Simulation summary

W3Mo5 (Cmm2), +1.2% uniaxial strain along [100] by PET-OMat-S (machine-learned potential) -> energy relative to the unstrained cell 2.595 meV/atom, uniaxial stress, positive in tension 4.325 GPa
BiCl3, 2D slab, uniaxial strain of +0.8% in the sheet plane, transverse to the shortest primitive vector by DFT (LDA) -> mean electron mass 0.68 m_e
Ag2Co3Cu (#156) by EAM (force field) -> shear modulus (Hill average) 41.88 GPa, Young's modulus (Hill average) 114.2 GPa, elastic constant C11 203.4 GPa, elastic constant C12 123.9 GPa, elastic constant C13 96.16 GPa, elastic constant C33 221.4 GPa
Co2O9Sc2Sr4 (#69) by DFT (r2SCAN) -> net moment 0.00 μB/atom
Cr2TaNbO8 (Imm2) by PBE+U -> net moment 0.50 μB/atom
Zr2TiC3 (P-3m1) by DFT (LDA) -> volume 11.5 Å³/atom
Al2As2GaP (#156), +1% [0001] uniaxial strain by DFT-PBE -> calculated band gap 1.17 eV
CrS2Ti (#164) by BLYP -> density of states within about 0.2 eV of the Fermi level 0.604 states/eV per atom, mean Fermi velocity 2.788 10⁵ m/s, spin polarisation near the Fermi level -5.62 %, largest spin moment on one atom 3.477 μB
trigonal Se (P3121) by DFT-PBE (remark: without LO-TO splitting) -> top optical phonon 230 cm-1; vs lab value: highest zone-centre phonon 236 cm⁻¹ (chain-structured selenium, powder, Raman spectroscopy)
Al8LuMn4 (#139) by DFT-PBE -> lattice constant a 8.777 Å, lattice constant c 5.015 Å
zinc blende ClCu, +4.5% [110] uniaxial strain by DFT (r2SCAN) -> lowest optical phonon at the zone centre (negative if imaginary) 146.1 cm⁻¹
CuGdLaO4 (#63) by DFT-PBEsol -> energy of formation -2.69 eV/atom
8H-SiC (P63mc), -0.75% biaxial strain in the (0001) plane by PBE+D2 -> calculated smallest direct gap 2.864 eV; vs lab value: unstrained SiC (cubic, F-43m): smallest direct gap 6.0 eV (300 K)
wurtzite GaP (#186) by PW91 -> calculated band gap 1.26 eV; vs lab value: GaP (P63mc): band gap 2.19 eV (nanostructure, film, 10 K, photoluminescence excitation)
AgCsO (#139), relaxed from I4/mmm by PW91 (remark: doubtful: it includes the strain energy of another functional's geometry) -> energy of formation -0.85 eV/atom
ordered Ir2Ge0.75Si0.25 (#25) by DFT-PBEsol -> energy of formation -0.10 eV/atom
FeSe4Ta, 2D slab by DFT-PBE -> work function 4.74 eV
ordered W0.5Mo0.5Ge0.25Si1.75 (#99), under biaxial strain of +2.4% in the (001) plane, other dimensions fixed by DFT (r2SCAN) -> mean distance to the nearest neighbour 2.587 Å, shortest distance from Ge to its first shell of neighbours 2.623 Å, longest distance from Ge to its first shell of neighbours 2.732 Å
RuSe2 (#58), cell parameters taken from FeSe2 by DFT-PBE -> bulk modulus 217 GPa
cubic BaZrO3 (Pm-3m) by DFT (LDA) -> calculated smallest direct gap 3.325 eV; vs lab value: smallest direct gap 4.86 eV (cubic perovskite, UV-visible transmittance)
AgPdSn8 (#21) by revPBE (remark: without LO-TO splitting) -> top optical phonon 141 cm-1
ordered Ta0.5Nb0.5Ru (#123), biaxially strained by -2.4% in the (001) plane by PET-OMat-S (machine-learned potential) -> volume 15.8 Å³/atom
Co3O4 (#227) by PET-OMat-S+D3(BJ) (machine-learned potential) -> volume 9.5 Å³/atom; vs lab value: volume 9.43 Å³/atom (296 K, diffraction)
KLaO6Sn2 (#123) by DFT-PBEsol -> lattice constant a 4.048 Å, lattice constant c 8.176 Å, density 6.339 g/cm³, mean distance to the nearest neighbour 2.185 Å, shortest distance from La to its first shell of neighbours 2.685 Å, longest distance from La to its first shell of neighbours 2.862 Å
HfWO5 (C2) by AM05 -> calculated band gap 2.38 eV
AlGa3In2N6 (#6), biaxially strained by -1.5% in the (001) plane by DFT-PBE -> lattice constant a 5.647 Å, lattice constant b 3.261 Å, lattice constant c 8.250 Å, density 6.009 g/cm³, mean distance to the nearest neighbour 1.968 Å, shortest distance from In to its first shell of neighbours 2.093 Å
CrV4Zr9 (#194) by DFT-PBE -> volume 19.6 Å³/atom
ordered TiSe0.25Te1.75 (#156) by rev-vdW-DF2 -> energy of formation -0.66 eV/atom
S (Pm-3m), +1.5% uniaxial strain along [111] by DFT-PBE (remark: doubtful: the k-mesh, or the interpolation on it, may be too coarse) -> volume 17.1 Å³/atom; vs lab value: unstrained S (Fddd): volume 25.78 Å³/atom (diffraction)
MnSe2Zn (#187) by DFT (LDA) -> mean Fermi velocity 2.448 10⁵ m/s, largest spin moment on one atom 4.054 μB
ScAlN2 (I41/amd), at 9 GPa by DFT-PBE -> lattice constant a 4.333 Å, lattice constant c 8.323 Å, density 4.249 g/cm³, mean distance to the nearest neighbour 2.026 Å
HfO6Si2 (#5) by MACE-MPA-0 (machine-learned potential) -> volume 16.4 Å³/atom